Calculated properties

Formula & Symmetry & System & expt. & Theory & Calculated band gap [eV] \\
\hline
ZrTiCl8 & P2 & 1 + 1 superlattice & - & PBE+D3(BJ) & 2.44 \\
SiGe & I-4m2 & 3 + 3 superlattice & Si0.5Ge0.5 (alloy, amorphous): optical gap = 1.45 eV (film, hydrogenated a-Si,Ge:H, about 50 at.% Ge, glow discharge, Tauc plot) & PW91 & 0.53 \\
Li$_4$ZnFeO$_4$ & P$\bar{3}$m1, #164 & 2 + 2 superlattice & - & PBEsol & 0.00 \\
Al$_3$Ga$_3$Sb$_2$As$_4$ & Pm, #6 & 1 + 1 superlattice & - & WC & 0.00 \\
In$_2$Te$_3$ & - & two-dimensional (2D) nanosheet, two layers, parallel, Te over Te & - & LDA (VWN) & 0.00 \\
YAlSi & Cmcm, #63 & - & - & LDA & 0.00 \\
SnPbSi$_2$Ge$_4$ & P3m1, #156 & 1 + 1 superlattice & - & HSE06 & 0.00 \\
YNbN2S & P-6m2 & - & - & r2SCAN & 0.42 \\
Zn$_2$PBr & - & two-dimensional (2D) nanosheet & - & LDA & 0.26 \\
WSSe & - & sheet & - & HSE06@PBE & 2.37 \\
MoSTe & - & two-dimensional (2D) nanosheet, two layers, parallel, S over a hollow & - & PBEsol & 0.00 \\
trigonal Mg$_3$As$_2$ & - & - & Mg3As2 (cubic, Ia-3): band gap = 2.6 eV & GW (G₀W₀@PBEsol) & 1.27 \\
Na$_2$Bi$_2$S$_3$Te & Cm, #8 & - & - & PBEsol & 1.04 \\
double perovskite Ba$_2$ZnMoO$_6$ & - & - & - & revPBE & 2.19 \\
CoNiGeSi & P21/m & 1 + 1 superlattice & - & LDA & 0.00 \\
Cd$_2$Sn$_2$SSe$_2$Te & Pmm2, #25 & 2 + 2 superlattice & - & HSEsol & 0.00 \\
GaSe & - & two-dimensional (2D) nanosheet, two layers, parallel, Se over Ga & - & LDA & 1.55 \\
CuPt-ordered In$_2$AsSb & - & - & InAs0.50Sb0.50 (alloy, zinc blende, F-43m): band gap = 0.11 eV (film, 5 K, magneto-infrared transmission) & HSE06 & 0.00 \\
BaSrZrSnO$_6$ & Pmm2, #25 & 2 + 2 superlattice & - & PBE0@PBE & 4.63 \\
Ta2SiS2 & - & sheet, two layers, parallel, S over Ta & - & LDA & 0.00 \\
Li$_2$InSb & P4/mmm, #123 & - & - & PBEsol & 0.00 \\
Ga2InN3 & P3m1 & - & - & GW (G₀W₀@PBEsol) & 1.08 \\
Pb$_3$CdTe$_2$Se$_2$ & Cm, #8 & 1 + 1 superlattice & - & r2SCAN & 0.86 \\
Pb$_2$Sn$_2$Se$_2$TeS & P4/mmm, #123 & 1 + 1 superlattice & - & PW91 & 0.00 \\